Task: estimate the DFT (LDA) result for the (001) surface of KO4I in I41/a (13.0 Å film).
Answer: electron affinity 5.33 eV

Q: What does DFT-PBE give for Zn_In (site 2 of 2) in AlGaInN3 in Cm, no. 8 (sublattice concentration 1/4) (remark: doubtful)?
A: The net spin moment of the cell is 0.141 μB and the largest spin moment on one atom is 0.024 μB.

Q: What does GFN1-xTB (tight binding) give for MoW2TaS8 in P1, no. 1?
A: The volume is 16.7 Å³ per atom.

Q: What does DFT-PBE give for Li_Au in SnAuLa in P6_3mc, no. 186 (+1.2% equibiaxial strain parallel to (0001), Li doping level 16.7%)?
A: The density of states within about 0.4 eV of the Fermi level is 0.239 states/eV per atom.

Q: What does DFT-PBE give for a sheet of SnGeSe2 in Pmc21 (1 layer) (remark: doubtful)?
A: The electron affinity is 3.40 eV.

Task: estimate the DFT (LDA) result for Zn_Al (10-fold site) in Al4CuRu in R-3m, no. 166 (25% Zn doping).
Answer: lattice constant a 4.020 Å, lattice constant c 20.29 Å, mean distance from the doped site to its 10 nearest neighbours 2.707 Å and change in volume per atom -0.480 %

Q: What does revTPSS give for Se_Sb in Au3K3Sb2 in R-3m, no. 166 (sublattice concentration 1/8) (remark: doubtful: it includes the strain energy of another functional's geometry)?
A: The substitution energy is -0.08 eV.

Task: estimate the DFT-PBEsol result for HgCdSSe in P3m1, no. 156.
Answer: volume 26.9 Å³ per atom

Q: What does DFT-PBEsol give for hexagonal-diamond Ge(11-20) surface (H-terminated 12.0 Å slab)?
A: The surface energy relative to the bulk and H2 molecules is 0.372 J/m².

Q: What does DFT-PBEsol give for Pb_Ga in AlGaO3 in R-3, no. 148 (sublattice concentration 1/8)?
A: The substitution energy is 4.61 eV.

Task: estimate the DFT-PBEsol result for MgGeN2(11-20) surface in P3m1, no. 156 (4.8 Å thick film).
Answer: surface energy 1.41 J/m²

Q: What does PBE+D3(BJ) give for a sheet of TaMoS4 in C2/m (2 layers)?
A: The mean distance to the nearest neighbour is 2.422 Å, the height between the outermost atoms is 9.119 Å and the mean spacing of the layers is 5.976 Å.

Q: What does DFT-PBEsol give for NiCoSi4 in C2/m, no. 12?
A: The calculated band gap is 0.00 eV.

In the lab, Fe0.5Co0.5 (Pm-3m) shows a saturation moment per atom of 2.42 μB (magnetization).
Q: What does DFT-PBE give for FeCo in R-3m, no. 166?
A: The net magnetic moment is 2.00 μB per atom.

Task: estimate the r2SCAN+SOC result for Zn_Cu (6-fold site) in cubic Cu5Lu (sublattice concentration 1/20).
Answer: density of states within about 0.4 eV of the Fermi level 0.454 states/eV per atom

Task: estimate the vdW-DF-cx result for Fe_W in MoWS2Te2 in P3m1, no. 156 (sublattice concentration 1/4) (remark: doubtful: it includes the strain energy of another functional's geometry).
Answer: substitution energy 1.40 eV

When ZnGeAs2 (chalcopyrite, I-42d) is measured, the electron affinity is 4.2 eV.
Q: What does optB86b-vdW give for chalcopyrite ZnGeAs2(110) surface (8.1 Å thick film)?
A: The electron affinity is 4.68 eV.

Task: estimate the PBEsol+D3(BJ) result for an atomically thin sheet of BiSbSeTe2 in R3m, no. 160 (3-layer slab).
Answer: mean electron effective mass 0.08 electron masses

Q: What does DFT-PBE give for Ag(111) surface in Fm-3m, no. 225 (7.2 Å thick film)?
A: The mean distance to the nearest neighbour is 2.917 Å, the distance between the film's outermost nuclei is 4.750 Å and the shortest distance between two atoms is 2.917 Å.

Task: estimate the DFT-PBE result for neutral V_Bi in a sheet of Bi2Se3 (35-atom host supercell).
Answer: height between the outermost atoms 7.048 Å, mean outward shift of the defect site's first shell of neighbours 0.070 Å and largest shift of a host atom 0.139 Å

In experiments on bulk GeO2 (rutile, P42/mnm), the band gap is 4.68 eV (10 K, optical absorption).
Q: What does HSE06@PBE give for tetragonal GeO2(100) surface (4.4 Å thick film)?
A: The calculated band gap is 4.35 eV.

Task: estimate the HSEsol result for CuPt-ordered In0.5Ga0.5Sb(11-20) surface (6.8 Å thick film).
Answer: ionization potential 5.04 eV

In the lab, bulk Zr0.5Ti0.5O2 (alloy, Pbcn) shows a band gap of 3.65 eV (diffuse reflectance at room temperature).
Q: What does DFT-HSE06 give for ordered Zr0.5Ti0.5O2(110) surface in C2/m, no. 12 (11.0 Å thick film)?
A: The calculated smallest direct gap is 4.942 eV.

Q: What does r2SCAN+D3(BJ) give for AlY2ScO6(11-20) surface in P-6m2, no. 187 (7.1 Å thick film)?
A: The electron affinity is 1.60 eV.

Q: What does DFT-PBEsol give for LaIn2Ga4 in Cmm2?
A: The formation energy is -0.32 eV per atom.

Measurements on CoTe (P63/mmc) find a = 3.886, c = 5.36 Å (NiAs type) and a density of 8.77 g/cm³ (B8).
Q: What does DFT-PBE give for CoTe in P6_3/mmc, no. 194?
A: The lattice constant a is 3.933 Å, the lattice constant c is 5.313 Å, the density is 8.702 g/cm³, the mean distance to the nearest neighbour is 2.631 Å and the shortest distance between two atoms is 2.631 Å.

Task: estimate the DFT (LDA) result for C substituting for N (next to 3 Mo and 3 W) in WMo3N4 in P-3m1 (1 in 16).
Answer: density of states within about 0.4 eV of the Fermi level 0.379 states/eV per atom

Q: What does PBE+D4 give for Ga3AsBi2 in Imm2, no. 44 (remark: doubtful: it includes the strain energy of another functional's geometry)?
A: The formation energy is -0.02 eV per atom.

Q: What does DFT (LDA) give for Ba2N(11-20) surface in R-3m, no. 166 (5.9 Å thick film)?
A: The surface energy is 0.70 J/m².

Q: What does DFT (LDA) give for an atomically thin sheet of Janus PtSSe in P3m1, no. 156 (2-layer slab) (remark: doubtful)?
A: The electron affinity is 5.31 eV.

Q: What does PBE+D3(BJ) give for As_S (next to 3 Ta) in MoTaS2Se2 in P3m1, no. 156 (sublattice concentration 1/8)?
A: The substitution energy is 2.29 eV.

Task: estimate the DFT (LDA) result for a neutral P vacancy (next to 1 Cd, 4 Li and 3 Zn) in Li2CdZnP2 in R3m (24-atom cell, from the pure elements) (remark: doubtful: it includes the strain energy of another functional's geometry).
Answer: formation energy 2.68 eV